Computed values

GaZr₅Sb₃ (space group Cmcm, no. 63) / DFT (r2SCAN) / atomic volume 21.6 Å^3/atom
ZnNi₂Mn (space group Fm3̄m, no. 225) / DFT (r2SCAN) / net magnetization 1.25 μ_B/atom
BeU₂Si (space group Pmn2₁, no. 31) / DFT (r2SCAN) / max. atomic moment 1.08 μ_B / magnetization 0.00 T / magnitude of the spin polarization at the Fermi level 0.0 % / lowest energy among non-FM spin configurations, referenced to FM -35 meV per magnetic atom
K35PtF39 (space group P4/m), no spin / r²SCAN+rVV10 / elastic shear modulus 13.5 GPa / Young's modulus E 35.2 GPa
Li₇SbTe₂ (space group I4/mmm, no. 139) / hybrid DFT (HSE06) / theoretical energy gap 1.69 eV
Sn₃Ag₄Se₅ (space group R3̄m, no. 166) / DFT-PBE / crystal density 6.55 g/cm3 / energy above the lowest-energy combination of other phases 35 meV per atom / crystal binding energy relative to isolated atoms 2.96 eV atom⁻¹
Sn₂Al₂Sr₃ (space group Immm, no. 71) / DFT-PBE / atomic volume 32.1 Å^3/atom; vs experiment: volume 31.21 Å³/atom (diffraction)
SrLiKH₄ (space group I4mm, no. 107) / DFT (r2SCAN) / theoretical minimum vertical gap between the valence and conduction bands 4.17 eV